| Crystal | Space group | Case | experiment | Theory | Remark | Result |
|---|---|---|---|---|---|---|
| AlNi6Ru | P4/mmm, tetragonal | ε_[110] = +1.6%, uniaxial | - | LAK | - | magnetic moment 0.76 μB per atom |
| C14 HfAl2 | P63/mmc | - | - | PBEsol | doubtful: the average over energy may be far from the value at the Fermi level itself, and can even change the other way | DOS within ~0.4 eV of EF 0.357 states/eV per atom |
| Ru4NbTaTi2 | P4/mmm, tetragonal | +1.6% biaxial strain parallel to (001) | - | PBEsol | - | V/N 14.9 Å^3/atom |
| GaInN2 | P4/mmm | at 3 GPa | - | PBE | - | a 3.186 Å; lattice parameter c 4.496 Å; mass density 7.733 g cm⁻³; mean nearest-neighbor separation 2.248 Å; average Ga-site bond length (6 nearest neighbors) 2.251 Å |
| hexagonal LaCl3 | P63/m, hexagonal | -0.8% biaxial strain parallel to (0001) | unstrained LaCl3 (P63/m): a = 7.478, c = 4.375 Å; unstrained LaCl3 (hexagonal, P63/m): density 3.79 g/cm³ | PBEsol | - | a 7.368 Å; lattice parameter c 4.341 Å; mass density 3.992 g cm⁻³; mean nearest-neighbor separation 2.911 Å; min. Cl–1NN distance 2.911 Å; largest Cl–ligand distance in the first coordination shell 2.920 Å |
| ordered Hf0.5Zr0.5O2 | Cmmm, orthorhombic | - | - | optB88-vdW | - | calculated Eg (direct) 3.589 eV |
| Mn4ZnAlO8 | F-43m | - | - | PBE+U | - | magnetic moment 1.21 μB per atom |
| 3C-SiC | - | -2% biaxial strain parallel to (111) | - | rSCAN | - | E(ε) − E(0) 17.69 meV atom⁻¹; mean in-plane normal stress in the tension-positive convention -13.54 GPa |
| Ni3Co | I4/mmm, tetragonal | under uniaxial strain of +3% in the [001] direction, other dimensions fixed | unstrained Ni3Co (Fm-3m): ordered moment 1.9 μB (for Co, neutron diffraction) | PBEsol | - | DOS within ~0.2 eV of EF 1.300 states/eV per atom; ⟨vF⟩ 2.582 10⁵ m/s; spin polarisation in the vicinity of the Fermi level -74.41 %; maximum atom-resolved spin moment 1.758 μB; E(ε) − E(0) 8.752 meV atom⁻¹; longitudinal stress in uniaxial tension (+) or compression (−) 9.135 GPa |
| NiPt7Ge3Si5 | Pm, monoclinic | +2.4% biaxial (001) strain at constant perpendicular cell length | - | PBEsol | - | DOS within ~0.4 eV of EF 0.290 states/eV per atom; E(ε) − E(0) 20.08 meV atom⁻¹; mean in-plane normal stress in the tension-positive convention 8.513 GPa |
| B2NAs | R3m, rhombohedral | - | - | PBE | without LO-TO splitting | highest Γ-point phonon frequency 951 cm^-1 |
| CuPt-ordered In0.5Ga0.5As | - | +2.4% biaxial (0001) strain at constant perpendicular cell length | - | PBE | - | E(ε) − E(0) 11.30 meV atom⁻¹; mean in-plane normal stress in the tension-positive convention 2.749 GPa |
| Fe3RuC4 | R3, rhombohedral | - | - | r²SCAN | - | calculated band gap Eg 0.32 eV |
| CdF2 | - | sheet, biaxial strain ε∥ = +2% | - | r²SCAN | doubtful | direction-averaged hole mass mh (harmonic mean) 1.926 m0 |
| Ta3CN2 | P-3m1, trigonal | - | - | MACE-MPA-0 (machine-learned potential) | - | ΔHf -0.78 eV atom⁻¹ |
| orthorhombic GeSe | - | +2% biaxial strain parallel to (100) | - | LDA | - | E(ε) − E(0) 5.722 meV atom⁻¹; mean in-plane normal stress in the tension-positive convention 2.054 GPa |
| Co2Ta | Fd-3m, cubic | - | - | PBEsol | - | magnetic moment 0.19 μB per atom |
| FeCa2SbO6 | P21/m, monoclinic | - | - | PBE | not the ground state | maximum atom-resolved spin moment 3.822 μB |
| ZnCdSiO4 | Imma, orthorhombic | - | - | HSE06@PBE | - | calculated Eg (direct) 3.361 eV |
| TiSe | P63/mmc, hexagonal | at the lattice parameters of TiS | - | PBEsol | - | mean nearest-neighbor separation 2.449 Å; average Se-site bond length (6 nearest neighbors) 2.449 Å |
| CuH2AsO4 | Pna21, orthorhombic | ε_[010] = -1.5%, uniaxial | - | PET-OMAD-S (machine-learned potential) | - | E(ε) − E(0) 0.312 meV atom⁻¹; longitudinal stress in uniaxial tension (+) or compression (−) -0.536 GPa |
| Ag2ZnSiH8 | P3m1 | - | - | LDA | - | DOS within ~0.4 eV of EF 0.132 states/eV per atom |
| ordered Zr0.75Hf0.25O2 | P-4m2, tetragonal | +1% biaxial strain parallel to (001) | - | PBEsol | - | E(ε) − E(0) 3.627 meV atom⁻¹; mean in-plane normal stress in the tension-positive convention 5.618 GPa |
| Ag3PS3 | R3c | - | - | PET-OMat-S (machine-learned potential) | without LO-TO splitting | highest Γ-point phonon frequency 416 cm^-1 |